| crystal | symmetry | system | functional | remark | cell volume per atom [A^3/atom] | experiment |
|---|---|---|---|---|---|---|
| Si7Sn9 | #156 | (0001) plane strained biaxially by -0.75% | GFN1-xTB (tight binding) | - | 27.9 | - |
| HfNTi4 | #15 | (010) plane strained biaxially by +2.4% | GGA-PBEsol | - | 15.8 | - |
| C7H6N2O8 | #5 | - | rVV10 | - | 9.7 | volume 10.34 Å³/atom (293 K, diffraction) |
| chalcopyrite cadmium germanium diarsenide | #122 | (100) plane strained biaxially by -3.6% | r2SCAN meta-GGA | - | 24.4 | - |
| tetradymite (Bi2STe2) | - | - | rev-vdW-DF2 | - | 31.6 | volume 32.48 Å³/atom (diffraction) |
| Ba2SBr2 | R-3m | - | DFT-LDA | - | 33.9 | - |
| Al2GaHf2W | #12 | - | HSE06 hybrid DFT | - | 17.3 | - |
| Ga2LaPd | #63 | - | BEEF-vdW | - | 22.0 | - |
| Cr2NiO6Sc | #146 | ε_[11-20] = -1.2%, uniaxial | GGA-PBEsol | - | 9.7 | - |
| GeTeU | #139 | - | HSE06 hybrid DFT | - | 25.0 | volume 24.73 Å³/atom (diffraction) |
| Ca2Co2NSi | #71 | (010) plane strained biaxially by -1% | MACE-MPA-0 (machine-learned potential) | - | 16.0 | - |
| CrMnV4 | #123 | (100) plane strained biaxially by -1.2% | GGA-PBEsol | - | 12.0 | - |
| Cr6InSi | #200 | (001) plane strained biaxially by +2% | GGA-PBEsol | - | 12.6 | - |
| LaNiO2 | R-3m | - | MACE-MPA-0 (machine-learned potential) | - | 18.9 | - |
| AlFeMn7Ta3 | #156 | - | SOGGA | - | 12.3 | - |
| ZrSi2 | Cmcm | +1% biaxial strain in the (010) plane | GGA-PBEsol | - | 16.5 | unstrained ZrSi2 (Cmcm): volume 16.71 Å³/atom (diffraction) |
| GdLa6Se8 | #225 | - | r2SCAN meta-GGA | - | 29.9 | - |
| S10SnTi4 | #12 | (001) plane strained biaxially by +3.6% | rev-vdW-DF2 | - | 20.9 | - |
| AgPd5Se | #123 | - | SG4 | - | 15.7 | - |
| Al4Fe3Mn2 | #164 | under 8 GPa pressure | MACE-MPA-0 (machine-learned potential) | - | 11.7 | - |
| Re2SSeTe2 | P3m1 | - | r2SCAN+rVV10 | doubtful | 21.6 | - |
| SeSn3Te2 | #15 | (001) plane strained biaxially by -2.4% | PET-OMAD-S (machine-learned potential) | - | 28.9 | - |
| N5W2Zr3 | #187 | - | PET-OMat-S (machine-learned potential) | - | 11.5 | - |
| CoGaIrZn | #216 | - | PET-OMat-S (machine-learned potential) | - | 13.1 | - |